Simulation summary

compound	symmetry	case	theory	remark	result	lab value
VTe2	-	sheet, on the lattice of MoTe2	DFT (PBE)	-	net magnetic moment μ 0.3 μ_B/atom	-
hexagonal Sc2LuAlO6	P-6m2	-	LAK	-	electron band mass 0.63 m₀	-
orthorhombic DyMn2CuAl2	Pmma	-	DFT (PBE)	-	cell volume per atom 17 Å³ per atom	-
Ni	Fm-3m	-	LDA (VWN)	-	density of states within about 0.2 eV of the Fermi energy 1.776 states/eV per atom; Fermi velocity averaged over the Fermi surface 2.713 10⁵ m/s; degree of spin polarisation around E_F -79.83 %; maximum atom-resolved spin moment 0.646 Bohr magnetons	ordered moment = 0.6 μB (for Ni, reduced to saturation at 0 K)
orthorhombic SnSiO4	Cmmm	+1% equibiaxial strain in (001)	DFT (PBEsol)	-	cell volume per atom 10 Å³ per atom	-
trigonal SnZnO2	P3m1	-	PBE+D3(BJ)	-	formation energy per atom -1.2 eV/atom	-
tetragonal Cs2AuSbCl6	P4/mmm	at a pressure of 2 GPa	PBE+D3(BJ)	doubtful	total DOS at the Fermi energy 0.151 states/eV per atom	-
TiNbAl6	Cmmm	-0.5% uniaxial strain along [100]	DFT (r2SCAN)	-	cell volume per atom 16 Å³ per atom	-
defect chalcopyrite zinc thiogallate	-	+1% equibiaxial strain in (001)	DFT (r2SCAN)	-	cell volume per atom 21 Å³ per atom	-
YAgGe	P-62m	-3% uniaxial strain along [11-20], other dimensions held	DFT (PBE)	-	computed energy gap 0.0 eV	-
rhombohedral silver tantalate	R-3c	-	MACE-MPA-0 (machine-learned potential)	-	formation energy per atom -2.2 eV/atom	-
orthorhombic LuZrNO2	Pmma	-	rSCAN	-	m_h* (harmonic average over directions) 0.536 m₀	-
monoclinic PtPdNi2Si4	Pm	-	DFT (PBE)	-	cell length a 5.404 Å; unit cell dimension b 3.448 Å; c-axis lattice parameter 5.907 Å; mass per unit volume 8.015 g/cm^3; average nearest-neighbor distance ⟨d_NN⟩ 2.350 Å; conventional unit cell angle β 90.43 °	-
rhombohedral NaLiTa2O6	R3	-	MACE-MPA-0 (machine-learned potential)	-	cell volume per atom 12 Å³ per atom	-
rock-salt AgCl	Fm-3m	-	PBE+D4	-	cell volume per atom 21 Å³ per atom	volume = 21.33 Å³/atom (diffraction)
monoclinic Pt3NiGeSi3	Pm	-	r²SCAN+SOC	-	density of states within about 0.2 eV of the Fermi energy 0.264 states/eV per atom	-
cubic BTO	-	-	DFT (PBEsol)	-	cell volume per atom 13 Å³ per atom	volume = 12.86 Å³/atom (diffraction)
monoclinic InGa5P6	Cm	-	DFT (PBE)	doubtful	static ε_r 13	-
Cu2TeSe	P-6m2	-	DFT (PBE)	-	density of states within about 0.2 eV of the Fermi energy 0.568 states/eV per atom; Fermi velocity averaged over the Fermi surface 6.180 10⁵ m/s	-
orthorhombic VNBr	Cmmm	at a pressure of 6 GPa	CHGNet 0.3.0 (machine-learned potential)	doubtful: it relaxed to a cell whose proportions differ from the given one's by over 8%	cell volume per atom 15 Å³ per atom	-
trigonal Mg2ZnO3	P3m1	-0.8% equibiaxial strain in (0001)	rigid-ion Morse (force field)	-	cell volume per atom 12 Å³ per atom	-
rhombohedral Mg2CdZn2O5	R3m	+3% [0001] uniaxial strain	DFT (r2SCAN)	-	cell length a 3.250 Å; c-axis lattice parameter 42.03 Å; mass per unit volume 4.818 g/cm^3; average nearest-neighbor distance ⟨d_NN⟩ 1.999 Å; shortest O nearest-neighbour distance 1.964 Å; maximum distance from O to its first-shell neighbors 2.236 Å	-
monoclinic InGaAlN3	Cm	-	DFT (PBE)	-	computed lowest direct band-gap energy E_dir 1.150 eV	-
trigonal Cs4Au6S5	P31m	+3% equibiaxial strain in (0001)	AM05	-	computed energy gap 2.3 eV	-